Volume: calculated and measured

### RbSm3F10 (Fm-3m)
| source | value | notes |
|---|---|---|
| r2SCAN | 14.94 Å³/atom | calculated |
| expt. | 14.89 Å³/atom | 293 K, diffraction |

### Na2MgSiO4 (Pc)
| source | value | notes |
|---|---|---|
| r2SCAN | 12.58 Å³/atom | calculated |
| MACE-MPA-0 (machine-learned potential) | 13.19 Å³/atom | calculated |
| PBE | 13.07 Å³/atom | calculated |
| expt. | 12.65 Å³/atom | diffraction |

### triclinic EuBO3
| source | value | notes |
|---|---|---|
| r2SCAN | 11.84 Å³/atom | calculated |
| expt. | 11.64 Å³/atom | diffraction |

### C5H3Br2N (Pnma)
| source | value | notes |
|---|---|---|
| r²SCAN+rVV10 | 13.9 Å³/atom | calculated |
| expt. | 14.37 Å³/atom | 90 K, diffraction |